| crystal | case | measured | theory | computed smallest direct gap [eV] |
|---|---|---|---|---|
| rock salt MgO | under biaxial strain of +2% in the (110) plane, other dimensions fixed | unstrained MgO (Fm-3m): band gap = 7.8 eV | PBE0@PBE | 6.713 |